Computed values

| formula | symmetry | case | functional | mean atomic volume [Å3/atom] | measured |
|---|---|---|---|---|---|
| BaCaMg4Sb4 | Cmme | 2 + 2 superlattice | HSE06 | 29 | - |
| GaFeCo2 | Fm-3m | - | PET-OMat-S (machine-learned potential) | 12 | volume 11.80 Å³/atom (diffraction) |
| In2LiAsS2 | I-4m2 | - | r²SCAN+D3(BJ) | 24 | - |
| chalcopyrite GaCuS2 | - | - | r2SCAN | 19 | volume 18.72 Å³/atom (diffraction) |
| CsAuS2 | P4/mbm | - | r2SCAN | 30 | - |
| InSeS | C2/m | - | PET-MAD-S 1.6 (machine-learned potential) | 24 | - |
| CuPtAl3 | P2/m | 1 + 1 superlattice | HSE06 | 15 | - |
| SnInCo | P4/mbm | periodic 1/1 multilayer | r2SCAN | 18 | - |
| V4MnCrAl2 | Pmmm | 2 + 2 superlattice | r2SCAN | 13 | - |
| HgAgPd2 | P4/mmm | - | MACE-MPA-0 (machine-learned potential) | 17 | - |
| PtNb4 | R-3m | - | PBEsol | 17 | - |
| Ru3WTi2Ta2 | P4/mmm | periodic 4/4 multilayer | HISS+SOC | 15 | - |
| Zn2Ti4ON | C2/m | periodic 2/2 multilayer | r2SCAN | 13 | - |
| WPtCu | P4/nmm | - | PBEsol | 14 | - |
| PbSeS | P4/mbm | periodic 1/1 multilayer | PBEsol | 25 | - |
| ordered Zr0.5Ti0.5O2 | I-4m2 | periodic 1/1 multilayer | HSE06 | 13 | - |